DFT results

Q: What does revPBE give for Tl in P63/mmc?
A: The incompressibility is 22 GPa.
Experimentally, Tl (P63/mmc) has a bulk modulus of 35.9 GPa (298 K, isothermal).

Q: What does vdW-DF3-opt2 give for MAX-phase chromium aluminum carbide?
A: The longitudinal sound speed cl is 8.20 km s⁻¹, the transverse sound speed cT is 5.01 km s⁻¹ and the Debye characteristic temperature is 741 K.
In the lab, it shows a longitudinal speed of sound of 7550 m/s (211 MAX phase), a transverse speed of sound of 4770 m/s (211 MAX phase) and a Debye temperature of 644 K (211 MAX phase, from elastic constants).

Q: What does DFT-HSE06 give for defect chalcopyrite HgGa2S4 in I-4?
A: The V/N is 23 Å³/atom.
When it is measured, the volume is 22.21 Å³/atom (diffraction).

Task: estimate the r2SCAN+rVV10 result for half-Heusler BiPdLa.
Answer: isotropic modulus of rigidity 36.3 GPa, aggregate Young's modulus 94.7 GPa, isotropic Poisson's ratio 0.303, elastic constant C11 142 GPa, elastic constant C12 49.1 GPa and elastic constant C13 49.1 GPa
Experiment gives it a Young's modulus of 83 GPa (half-Heusler, polycrystal, spark plasma sintered, PEM).

Q: What does r2SCAN+D4 give for B27-titanium monoboride?
A: The V/N is 10 Å³/atom.
Experimentally, it has a volume of 10.67 Å³/atom (diffraction).

Q: What does DFT-HSE06 give for cubic praseodymium hexaboride in Pm-3m, #221?
A: The enthalpy of formation is -0.5 eV per atom.

Q: What does rev-vdW-DF2 give for LiGaSe2 in Pna21?
A: The V/N is 24 Å³/atom.
In experiments on it, the volume is 22.98 Å³/atom (diffraction).

Task: estimate the DFT-r2SCAN result for hexagonal GaTi2 in P6_3/mmc, #194.
Answer: atomisation energy per atom 4.52 eV per atom

Task: estimate the r2SCANh result for rutile tin dioxide.
Answer: highest vibrational frequency at Γ including longitudinal-transverse optical splitting 783 cm⁻¹

Task: estimate the r2SCAN+D3 result for cubic V2FeO4 in Fd-3m, #227 (remark: D3 may have made this false).
Answer: isotropic modulus of rigidity 66.4 GPa, aggregate Young's modulus 180 GPa, isotropic Poisson's ratio 0.357, elastic constant C11 292 GPa, elastic constant C12 170 GPa and elastic constant C13 170 GPa

Task: estimate the DFT-r2SCAN result for monoclinic Li2MoO6Te in P2_1/c, #14.
Answer: calculated electronic band gap 3.4 eV

Q: What does HSE06+D3 give for zinc-blende ZnS in F-43m?
A: The TO(Γ) frequency is 289 cm⁻¹.
Experiment gives ZnS (F-43m) a zone-centre TO phonon of 274 cm⁻¹ (zincblende, 298 K, Raman scattering).

Q: What does rev-vdW-DF2 give for cubic barium in Im-3m, #229?
A: The elastic constant C33 is 12.5 GPa, the elastic constant C44 is 11.0 GPa and the elastic constant C66 is 11.0 GPa.
As measured, it has a C44 of 9.5 GPa (single crystal).

Q: What does HSEsol give for tetragonal La10OSe14 in I4_1/acd, #142?
A: The V/N is 26 Å³/atom.
Experimentally, it has a volume of 26.52 Å³/atom (153 K, diffraction).

Q: What does PBE+D3 give for antiferroelectric orthorhombic sodium niobate in Pbcm, #57?
A: The V/N is 12 Å³/atom.
Experimentally, NaNbO3 (Pbcm) has a volume of 11.92 Å³/atom (diffraction).

Q: What does r2SCAN0 give for monoclinic Na6Si3OS8 in P2_1/c, #14?
A: The V/N is 22 Å³/atom.